Simulation summary

When NaBa$_2$Fe$_2$N$_3$ [C2/c] is calculated with HSE06 hybrid DFT, the calculated smallest direct gap is 1.848 eV and the largest spin moment on one atom is 3.181 μB.

We ran r2SCAN meta-GGA on Ca4RhIn3 [Pmm2] and found that its density of states within about 0.2 eV of the Fermi level is 0.479 states/eV per atom.

We ran PET-OMAD-S (machine-learned potential) on diamond (C) and found that its volume is 5.6 Å³ per atom. Experimentally, it has a volume of 5.67 Å³/atom (303 K, diffraction).

We ran HSE06 hybrid DFT on GeNi$_6$Ga [P4/mmm] and found that its calculated band gap is 0.00 eV.